Computed values

SrOsRuO6 [P312, #149] by HISS -> volume 13.6 Å³/atom
Be3Mn3Se4Te2 [P3m1, #156] by MACE-MPA-0 (machine-learned potential) (remark: not the ground state) -> volume 22.4 Å³/atom
LaSc2In3Te6 [Cm] by r2SCAN+SOC -> volume 33.6 Å³/atom
CsLiSnBr6 [P312, #149] by DFT (PBEsol) -> volume 36.9 Å³/atom
hafnium indium carbide MAX phase, pressure: 4 GPa by DFT (PBEsol) -> volume 16.8 Å³/atom
LiYBr4 [C2/m, #12] by rVV10 -> volume 29.3 Å³/atom
CaNb2O6 (calcium metaniobate) [C2/m, #12], (001) biaxial strain, ε = -1% by MACE-MPA-0 (machine-learned potential) -> volume 14.2 Å³/atom; vs experiment: unstrained CaNb2O6 (Pbcn): volume = 12.41 Å³/atom (diffraction)
Bi2O2S (bismuth oxysulphide) [Fmmm, #69] by DFT (LDA) -> volume 17.0 Å³/atom
Sc4N3 [Pm-3m, #221] by DFT (r2SCAN) -> volume 13.0 Å³/atom
NaLiSrSiO4 [I-4, #82] by DFT (PBEsol) -> volume 11.9 Å³/atom
Ta4Co3 [P6/mmm, #191] by PET-OMat-S (machine-learned potential) -> volume 14.7 Å³/atom
Al4N3As [R-3m] by SOGGA -> volume 10.7 Å³/atom